First-principles data

compound & symmetry & case & theory & result & observed \\
\hline
half-Heusler TaFeSb & F$\bar{4}$3m & uniaxial strain ε = -3% along [110] & GGA-PBE & density 11.41 g/cm³; mean distance to the nearest neighbour 2.536 Å; shortest distance from Ta to its first shell of neighbours 2.528 Å; longest distance from Ta to its first shell of neighbours 2.610 Å; mean transverse strain 0.969 % & - \\
cubic diamond (C) & - & [110], [001] shear strain component = +1.8% & SCC-DFTB (tight binding) & theoretical band gap 6.66 eV & unstrained C (diamond, Fd-3m): band gap 5.5 eV (bulk) \\
cubic YAuCu$_4$ & F$\bar{4}$3m & (001) plane strained biaxially by +4.5% & GGA-PBE & density 9.427 g/cm³; mean distance to the nearest neighbour 2.625 Å; shortest distance from Y to its first shell of neighbours 2.925 Å; longest distance from Y to its first shell of neighbours 3.143 Å; strain normal to the (001) plane -4.556 % & - \\
stannite-type Cu$_2$MnSnS$_4$ & - & - & GGA-PBEsol & density of states within about 0.2 eV of the Fermi level 0.155 states/eV per atom; spin polarisation near the Fermi level 21.33 %; largest spin moment on one atom 3.889 μB & ordered moment 4.28 μB (for Mn, at 2 K, by neutron diffraction, on a single crystal) \\
In3GaN4 & P3m1 & +1.5% biaxial strain in the (0001) plane & r²SCAN & energy relative to the unstrained cell 5.272 meV/atom; mean in-plane stress, positive in tension 3.934 GPa & - \\
Ga$_3$P$_2$N & - & 2D slab & HSE03 & theoretical band gap 2.06 eV & - \\
cubic Mg$_2$Si & - & - & AM05 & Poisson's ratio (Hill average) 0.185; longitudinal speed of sound in a polycrystal 7.788 km/s; transverse speed of sound in a polycrystal 4.843 km/s; elastic Debye temperature 571.7 K & Poisson's ratio 0.18, Debye temperature 578 K (from elastic constants, from measured elastic constants) \\
tetragonal HgP$_2$ & P4$_3$2$_1$2 & - & GGA-PBEsol & mean electron effective mass 0.19 m_e & - \\